First-principles data

Crystal, Space group, Case, Functional, Remark, Result, observed
tetragonal silver indium sulfide, -, temperature: 300, Boltzmann equation in PBEsol, -, "average lattice thermal conductivity at 300 K from the Boltzmann transport equation (PBEsol) 1.44 W/(m K); phonon thermal conductivity κph in the direction where it is lowest, from the Boltzmann equation with the PBEsol functional at 300 K 1.39 W/(m K); lattice thermal conductivity anisotropy κ_max/κ_min at 300 K (PBEsol, BTE) 1.09; mean relative phonon linewidth at 300 K (BTE, PBEsol) 2.41 %; coherence fraction κC/κL at 300 K (PBEsol, BTE) 6.32 %", -
CaSnO3 (calcium stannate), R-3, "temperature: 300, grain: 20", Boltzmann equation in PBEsol, -, "average lattice thermal conductivity at 300 K from the Boltzmann transport equation (PBEsol) 10.98 W/(m K); phonon thermal conductivity κph in the direction where it is lowest, from the Boltzmann equation with the PBEsol functional at 300 K 8.44 W/(m K); lattice thermal conductivity anisotropy κ_max/κ_min at 300 K (PBEsol, BTE) 1.45; mean relative phonon linewidth at 300 K (BTE, PBEsol) 1.60 %; coherence fraction κC/κL at 300 K (PBEsol, BTE) 3.00 %; average lattice thermal conductivity for a grain size of 20 nm at 300 K (BTE, PBEsol) 3.78 W/(m K)", "CaSnO3 (Pnma): thermal conductivity = 0.0333 W/(cm K) (338.6 K, specimen density 5.08 g/cm3, 0.57% water absorption)"
spinel magnesium orthogermanate, -, "temperature: 300, grain: 20", Boltzmann equation in PBEsol, -, "average lattice thermal conductivity at 300 K from the Boltzmann transport equation (PBEsol) 30.90 W/(m K); phonon thermal conductivity κph in the direction where it is lowest, from the Boltzmann equation with the PBEsol functional at 300 K 30.90 W/(m K); lattice thermal conductivity anisotropy κ_max/κ_min at 300 K (PBEsol, BTE) 1.00; mean relative phonon linewidth at 300 K (BTE, PBEsol) 0.83 %; coherence fraction κC/κL at 300 K (PBEsol, BTE) 2.11 %; average lattice thermal conductivity for a grain size of 20 nm at 300 K (BTE, PBEsol) 8.61 W/(m K)", -
Al2BiSb, I-42d, temperature: 300, Boltzmann equation in PBEsol, -, "average lattice thermal conductivity at 300 K from the Boltzmann transport equation (PBEsol) 12.58 W/(m K); phonon thermal conductivity κph in the direction where it is lowest, from the Boltzmann equation with the PBEsol functional at 300 K 11.32 W/(m K); lattice thermal conductivity anisotropy κ_max/κ_min at 300 K (PBEsol, BTE) 1.17; mean relative phonon linewidth at 300 K (BTE, PBEsol) 0.43 %; coherence fraction κC/κL at 300 K (PBEsol, BTE) 0.66 %", -
Ca6TiO8, Fm-3m, temperature: 300, Boltzmann equation in PBEsol, -, "average lattice thermal conductivity at 300 K from the Boltzmann transport equation (PBEsol) 7.13 W/(m K); phonon thermal conductivity κph in the direction where it is lowest, from the Boltzmann equation with the PBEsol functional at 300 K 7.13 W/(m K); lattice thermal conductivity anisotropy κ_max/κ_min at 300 K (PBEsol, BTE) 1.00; mean relative phonon linewidth at 300 K (BTE, PBEsol) 2.27 %; coherence fraction κC/κL at 300 K (PBEsol, BTE) 7.46 %", -
spinel CdRh2O4, -, temperature: 300, Boltzmann equation in PBEsol, -, "average lattice thermal conductivity at 300 K from the Boltzmann transport equation (PBEsol) 22.04 W/(m K); phonon thermal conductivity κph in the direction where it is lowest, from the Boltzmann equation with the PBEsol functional at 300 K 22.04 W/(m K); lattice thermal conductivity anisotropy κ_max/κ_min at 300 K (PBEsol, BTE) 1.00; mean relative phonon linewidth at 300 K (BTE, PBEsol) 0.51 %; coherence fraction κC/κL at 300 K (PBEsol, BTE) 1.78 %", -
Mg3NF3, Pm-3m, "temperature: 300, grain: 20", Boltzmann equation in PBEsol, -, "average lattice thermal conductivity at 300 K from the Boltzmann transport equation (PBEsol) 16.74 W/(m K); phonon thermal conductivity κph in the direction where it is lowest, from the Boltzmann equation with the PBEsol functional at 300 K 16.74 W/(m K); lattice thermal conductivity anisotropy κ_max/κ_min at 300 K (PBEsol, BTE) 1.00; mean relative phonon linewidth at 300 K (BTE, PBEsol) 1.91 %; coherence fraction κC/κL at 300 K (PBEsol, BTE) 3.63 %; average lattice thermal conductivity for a grain size of 20 nm at 300 K (BTE, PBEsol) 7.00 W/(m K)", -
Zr3Ni3Sb4, I-43d, temperature: 300, Boltzmann equation in PBEsol, -, "average lattice thermal conductivity at 300 K from the Boltzmann transport equation (PBEsol) 4.54 W/(m K); phonon thermal conductivity κph in the direction where it is lowest, from the Boltzmann equation with the PBEsol functional at 300 K 4.54 W/(m K); lattice thermal conductivity anisotropy κ_max/κ_min at 300 K (PBEsol, BTE) 1.00; mean relative phonon linewidth at 300 K (BTE, PBEsol) 0.70 %; coherence fraction κC/κL at 300 K (PBEsol, BTE) 7.00 %", "thermal conductivity = 4.3 W/(m K) (polycrystal, 295 K, measured total thermal conductivity)"
LaCrTeO6, P-31c, temperature: 300, Boltzmann equation in PBEsol, without scattering by spins, "average lattice thermal conductivity at 300 K from the Boltzmann transport equation (PBEsol) 6.56 W/(m K); phonon thermal conductivity κph in the direction where it is lowest, from the Boltzmann equation with the PBEsol functional at 300 K 5.35 W/(m K); lattice thermal conductivity anisotropy κ_max/κ_min at 300 K (PBEsol, BTE) 1.34", -
GaAl2N3, Cm, temperature: 300, Boltzmann equation in PBEsol, -, "average lattice thermal conductivity at 300 K from the Boltzmann transport equation (PBEsol) 117.53 W/(m K); phonon thermal conductivity κph in the direction where it is lowest, from the Boltzmann equation with the PBEsol functional at 300 K 94.88 W/(m K); lattice thermal conductivity anisotropy κ_max/κ_min at 300 K (PBEsol, BTE) 1.52; mean relative phonon linewidth at 300 K (BTE, PBEsol) 0.29 %; coherence fraction κC/κL at 300 K (PBEsol, BTE) 0.11 %", -
ordered Mg0.5Zn0.5O, P3m1, temperature: 300, Boltzmann equation in PBEsol, -, "average lattice thermal conductivity at 300 K from the Boltzmann transport equation (PBEsol) 41.86 W/(m K); phonon thermal conductivity κph in the direction where it is lowest, from the Boltzmann equation with the PBEsol functional at 300 K 32.29 W/(m K); lattice thermal conductivity anisotropy κ_max/κ_min at 300 K (PBEsol, BTE) 1.44; mean relative phonon linewidth at 300 K (BTE, PBEsol) 0.91 %; coherence fraction κC/κL at 300 K (PBEsol, BTE) 0.28 %", -
CuPt-ordered Ga2AsP, R3m, temperature: 300, Boltzmann equation in PBEsol, -, "average lattice thermal conductivity at 300 K from the Boltzmann transport equation (PBEsol) 36.16 W/(m K); phonon thermal conductivity κph in the direction where it is lowest, from the Boltzmann equation with the PBEsol functional at 300 K 33.80 W/(m K); lattice thermal conductivity anisotropy κ_max/κ_min at 300 K (PBEsol, BTE) 1.10; mean relative phonon linewidth at 300 K (BTE, PBEsol) 0.67 %; coherence fraction κC/κL at 300 K (PBEsol, BTE) 0.23 %", "GaP0.5As0.5 (alloy, F-43m): thermal conductivity = 0.14 W/(cm K) (polycrystal, 273 K, Te-, Se- or Si-doped, n = 2-4e18 cm-3)"
zinc-blende CdSe, F-43m, temperature: 300, Boltzmann equation in PBEsol, -, "average lattice thermal conductivity at 300 K from the Boltzmann transport equation (PBEsol) 8.49 W/(m K); phonon thermal conductivity κph in the direction where it is lowest, from the Boltzmann equation with the PBEsol functional at 300 K 8.49 W/(m K); lattice thermal conductivity anisotropy κ_max/κ_min at 300 K (PBEsol, BTE) 1.00; mean relative phonon linewidth at 300 K (BTE, PBEsol) 2.60 %; coherence fraction κC/κL at 300 K (PBEsol, BTE) 2.00 %", "CdSe (P63mc): thermal conductivity = 9 W/(m K) (300 K, approximate)"
zircon lutetium orthovanadate, -, "temperature: 300, grain: 20", Boltzmann equation in PBEsol, -, "average lattice thermal conductivity at 300 K from the Boltzmann transport equation (PBEsol) 6.19 W/(m K); phonon thermal conductivity κph in the direction where it is lowest, from the Boltzmann equation with the PBEsol functional at 300 K 5.76 W/(m K); lattice thermal conductivity anisotropy κ_max/κ_min at 300 K (PBEsol, BTE) 1.22; mean relative phonon linewidth at 300 K (BTE, PBEsol) 2.61 %; coherence fraction κC/κL at 300 K (PBEsol, BTE) 5.97 %; average lattice thermal conductivity for a grain size of 20 nm at 300 K (BTE, PBEsol) 3.07 W/(m K)", "thermal conductivity = 9.77 W/(m K) (zircon type, along c)"
ilmenite-type zinc metatitanate, R-3, temperature: 300, Boltzmann equation in PBEsol, -, "average lattice thermal conductivity at 300 K from the Boltzmann transport equation (PBEsol) 5.56 W/(m K); phonon thermal conductivity κph in the direction where it is lowest, from the Boltzmann equation with the PBEsol functional at 300 K 4.86 W/(m K); lattice thermal conductivity anisotropy κ_max/κ_min at 300 K (PBEsol, BTE) 1.22; mean relative phonon linewidth at 300 K (BTE, PBEsol) 3.53 %; coherence fraction κC/κL at 300 K (PBEsol, BTE) 10.05 %", -
NaScGe2O6, C2/c, temperature: 300, Boltzmann equation in PBEsol, -, "average lattice thermal conductivity at 300 K from the Boltzmann transport equation (PBEsol) 2.41 W/(m K); phonon thermal conductivity κph in the direction where it is lowest, from the Boltzmann equation with the PBEsol functional at 300 K 1.86 W/(m K); lattice thermal conductivity anisotropy κ_max/κ_min at 300 K (PBEsol, BTE) 1.69; mean relative phonon linewidth at 300 K (BTE, PBEsol) 4.35 %; coherence fraction κC/κL at 300 K (PBEsol, BTE) 25.67 %", -
Cu2CdSnSeS3, Cm, temperature: 300, Boltzmann equation in PBEsol, without scattering by electrons, "average lattice thermal conductivity at 300 K from the Boltzmann transport equation (PBEsol) 6.06 W/(m K); phonon thermal conductivity κph in the direction where it is lowest, from the Boltzmann equation with the PBEsol functional at 300 K 5.01 W/(m K); lattice thermal conductivity anisotropy κ_max/κ_min at 300 K (PBEsol, BTE) 1.33", -
SrBiO3, P21/c, temperature: 300, Boltzmann equation in PBEsol, -, "average lattice thermal conductivity at 300 K from the Boltzmann transport equation (PBEsol) 1.78 W/(m K); phonon thermal conductivity κph in the direction where it is lowest, from the Boltzmann equation with the PBEsol functional at 300 K 1.72 W/(m K); lattice thermal conductivity anisotropy κ_max/κ_min at 300 K (PBEsol, BTE) 1.08; mean relative phonon linewidth at 300 K (BTE, PBEsol) 6.30 %; coherence fraction κC/κL at 300 K (PBEsol, BTE) 29.42 %", -
SrMg2Sb2, P-3m1, temperature: 300, Boltzmann equation in PBEsol, -, "average lattice thermal conductivity at 300 K from the Boltzmann transport equation (PBEsol) 6.43 W/(m K); phonon thermal conductivity κph in the direction where it is lowest, from the Boltzmann equation with the PBEsol functional at 300 K 6.31 W/(m K); lattice thermal conductivity anisotropy κ_max/κ_min at 300 K (PBEsol, BTE) 1.03; mean relative phonon linewidth at 300 K (BTE, PBEsol) 1.04 %; coherence fraction κC/κL at 300 K (PBEsol, BTE) 1.18 %", -
Ba2ZnS3, Pnma, temperature: 300, Boltzmann equation in PBEsol, -, "average lattice thermal conductivity at 300 K from the Boltzmann transport equation (PBEsol) 1.94 W/(m K); phonon thermal conductivity κph in the direction where it is lowest, from the Boltzmann equation with the PBEsol functional at 300 K 1.62 W/(m K); lattice thermal conductivity anisotropy κ_max/κ_min at 300 K (PBEsol, BTE) 1.42; mean relative phonon linewidth at 300 K (BTE, PBEsol) 2.19 %; coherence fraction κC/κL at 300 K (PBEsol, BTE) 7.81 %", -
Sr3TaAs3O, Pnma, temperature: 300, Boltzmann equation in PBEsol, -, "average lattice thermal conductivity at 300 K from the Boltzmann transport equation (PBEsol) 3.09 W/(m K); phonon thermal conductivity κph in the direction where it is lowest, from the Boltzmann equation with the PBEsol functional at 300 K 1.70 W/(m K); lattice thermal conductivity anisotropy κ_max/κ_min at 300 K (PBEsol, BTE) 2.31; mean relative phonon linewidth at 300 K (BTE, PBEsol) 1.40 %; coherence fraction κC/κL at 300 K (PBEsol, BTE) 5.05 %", -
beta-NaFeO2-type lithium thiogallate, -, temperature: 300, Boltzmann equation in PBEsol, -, "average lattice thermal conductivity at 300 K from the Boltzmann transport equation (PBEsol) 9.54 W/(m K); phonon thermal conductivity κph in the direction where it is lowest, from the Boltzmann equation with the PBEsol functional at 300 K 8.73 W/(m K); lattice thermal conductivity anisotropy κ_max/κ_min at 300 K (PBEsol, BTE) 1.23; mean relative phonon linewidth at 300 K (BTE, PBEsol) 1.01 %; coherence fraction κC/κL at 300 K (PBEsol, BTE) 1.53 %", "thermal conductivity = 8.44 W/(m K) (along a, 296.5 K, laser flash)"
NaAlPH, P63mc, temperature: 300, Boltzmann equation in PBEsol, -, "average lattice thermal conductivity at 300 K from the Boltzmann transport equation (PBEsol) 4.24 W/(m K); phonon thermal conductivity κph in the direction where it is lowest, from the Boltzmann equation with the PBEsol functional at 300 K 2.40 W/(m K); lattice thermal conductivity anisotropy κ_max/κ_min at 300 K (PBEsol, BTE) 2.15; mean relative phonon linewidth at 300 K (BTE, PBEsol) 1.96 %; coherence fraction κC/κL at 300 K (PBEsol, BTE) 3.10 %", -
stannite CuZn2GaSe4, I-42m, temperature: 300, Boltzmann equation in PBEsol, -, "average lattice thermal conductivity at 300 K from the Boltzmann transport equation (PBEsol) 10.76 W/(m K); phonon thermal conductivity κph in the direction where it is lowest, from the Boltzmann equation with the PBEsol functional at 300 K 10.63 W/(m K); lattice thermal conductivity anisotropy κ_max/κ_min at 300 K (PBEsol, BTE) 1.04; mean relative phonon linewidth at 300 K (BTE, PBEsol) 1.47 %; coherence fraction κC/κL at 300 K (PBEsol, BTE) 1.45 %", -
lithium niobite (LiNbO2), -, temperature: 300, Boltzmann equation in PBEsol, -, "average lattice thermal conductivity at 300 K from the Boltzmann transport equation (PBEsol) 21.40 W/(m K); phonon thermal conductivity κph in the direction where it is lowest, from the Boltzmann equation with the PBEsol functional at 300 K 5.08 W/(m K); lattice thermal conductivity anisotropy κ_max/κ_min at 300 K (PBEsol, BTE) 5.82; mean relative phonon linewidth at 300 K (BTE, PBEsol) 1.53 %; coherence fraction κC/κL at 300 K (PBEsol, BTE) 0.70 %", -
Mg2AlCr3S8, R-3m, temperature: 300, Boltzmann equation in PBEsol, without scattering by spins, "average lattice thermal conductivity at 300 K from the Boltzmann transport equation (PBEsol) 15.53 W/(m K); phonon thermal conductivity κph in the direction where it is lowest, from the Boltzmann equation with the PBEsol functional at 300 K 14.68 W/(m K); lattice thermal conductivity anisotropy κ_max/κ_min at 300 K (PBEsol, BTE) 1.09", -
CuCdAuSiTe4, I-4, temperature: 300, Boltzmann equation in PBEsol, without scattering by electrons, "average lattice thermal conductivity at 300 K from the Boltzmann transport equation (PBEsol) 0.99 W/(m K); phonon thermal conductivity κph in the direction where it is lowest, from the Boltzmann equation with the PBEsol functional at 300 K 0.82 W/(m K); lattice thermal conductivity anisotropy κ_max/κ_min at 300 K (PBEsol, BTE) 1.31", -
Cu2InGaTe4, I-4, temperature: 300, Boltzmann equation in PBEsol, -, "average lattice thermal conductivity at 300 K from the Boltzmann transport equation (PBEsol) 8.53 W/(m K); phonon thermal conductivity κph in the direction where it is lowest, from the Boltzmann equation with the PBEsol functional at 300 K 8.15 W/(m K); lattice thermal conductivity anisotropy κ_max/κ_min at 300 K (PBEsol, BTE) 1.07; mean relative phonon linewidth at 300 K (BTE, PBEsol) 1.22 %; coherence fraction κC/κL at 300 K (PBEsol, BTE) 1.01 %", -
zinc-blende gallium phosphide, F-43m, temperature: 300, Boltzmann equation in PBEsol, -, "average lattice thermal conductivity at 300 K from the Boltzmann transport equation (PBEsol) 101.25 W/(m K); phonon thermal conductivity κph in the direction where it is lowest, from the Boltzmann equation with the PBEsol functional at 300 K 101.25 W/(m K); lattice thermal conductivity anisotropy κ_max/κ_min at 300 K (PBEsol, BTE) 1.00; mean relative phonon linewidth at 300 K (BTE, PBEsol) 0.40 %; coherence fraction κC/κL at 300 K (PBEsol, BTE) 0.45 %", "thermal conductivity = 110 W/(m K) (zincblende, 298 K)"
wolframite-type MgWO4, P2/c, "temperature: 300, grain: 20", Boltzmann equation in PBEsol, -, "average lattice thermal conductivity at 300 K from the Boltzmann transport equation (PBEsol) 6.94 W/(m K); phonon thermal conductivity κph in the direction where it is lowest, from the Boltzmann equation with the PBEsol functional at 300 K 4.90 W/(m K); lattice thermal conductivity anisotropy κ_max/κ_min at 300 K (PBEsol, BTE) 1.96; mean relative phonon linewidth at 300 K (BTE, PBEsol) 1.70 %; coherence fraction κC/κL at 300 K (PBEsol, BTE) 5.00 %; average lattice thermal conductivity for a grain size of 20 nm at 300 K (BTE, PBEsol) 3.36 W/(m K)", -
In2BiAs, I-42d, temperature: 300, Boltzmann equation in PBEsol, without scattering by electrons, "average lattice thermal conductivity at 300 K from the Boltzmann transport equation (PBEsol) 3.60 W/(m K); phonon thermal conductivity κph in the direction where it is lowest, from the Boltzmann equation with the PBEsol functional at 300 K 3.58 W/(m K); lattice thermal conductivity anisotropy κ_max/κ_min at 300 K (PBEsol, BTE) 1.01", -
LuAuS2, P63/mmc, temperature: 300, Boltzmann equation in PBEsol, -, "average lattice thermal conductivity at 300 K from the Boltzmann transport equation (PBEsol) 2.12 W/(m K); phonon thermal conductivity κph in the direction where it is lowest, from the Boltzmann equation with the PBEsol functional at 300 K 1.97 W/(m K); lattice thermal conductivity anisotropy κ_max/κ_min at 300 K (PBEsol, BTE) 1.22; mean relative phonon linewidth at 300 K (BTE, PBEsol) 3.97 %; coherence fraction κC/κL at 300 K (PBEsol, BTE) 5.24 %", -